Simulation summary

MS1 predicts that ZnSnO3 [Amm2] has a volume of 17.0 Å³/atom.
MEAM (force field) predicts that Cu [Fm-3m] (-1% uniaxial strain along [001]) has a volume of 11.8 Å³/atom. Experiment gives unstrained Cu (Fm-3m) a volume of 11.79 Å³/atom (293 K, diffraction).
PET-MAD-S 1.6 (machine-learned potential) gives Y3Au2Zn [P4/mmm, No. 123] a volume of 23.0 Å³/atom.
DFT (LDA) predicts that SnPtS3Se [Cm, No. 8] has a directional harmonic mean hole mass ⟨1/m_h*⟩⁻¹ of 0.430 m₀.
DFT (PBEsol) gives Ca2ZnO3 [Pnma, No. 62] a Debye temperature from elastic constants of 533.9 K.
hybrid DFT (HSE06) predicts that BaFeZnF6 [P312, No. 149] has a magnetization M of 0.44 μB/atom.
DFT (PBEsol) predicts that CuRh3Al4 [Pmmm, No. 47] has a formation enthalpy of -0.86 eV per atom.
DFT (PBEsol) gives Na2TlBiI3Br3 [P1] a volume of 37.1 Å³/atom.
PET-OMAD-S (machine-learned potential) gives CdSiPAs [I212121, No. 24] a K_0 of 72 GPa.
HSE12 gives Co4Hf3Ga [Im-3m, No. 229] a volume of 15.7 Å³/atom.
hybrid DFT (HSE06) gives ordered Cd0.25Zn0.75Se0.5Te0.5 [Pm, No. 6] ((010)-plane biaxial strain: -1.2%) a volume of 27.1 Å³/atom.
SevenNet-l3i5+D3(BJ) (machine-learned potential) gives CaMg5Se6 [C2/m] (+0.5% biaxial strain in the (100) plane) a volume of 21.0 Å³/atom.
MS-PBEl predicts that CoNiCuAl3 [P3m1, No. 156] ((11-20)-plane biaxial strain: +0.8%) has a mean density of states in a window of roughly ±0.2 eV centred on E_F of 0.409 states/eV per atom.
r2SCAN-L predicts that Ag2GaBSe4 [I-4, No. 82] (remark: doubtful: it includes the strain energy of another functional's geometry) has a formation enthalpy of -0.30 eV per atom.
PET-OMat-S (machine-learned potential) gives HgGa4P4Te [R3m] a formation enthalpy of -0.28 eV per atom.
hybrid DFT (HSE06) gives GdLuCo2Si2 [Imma, No. 74] a magnetization M of 1.26 μB/atom.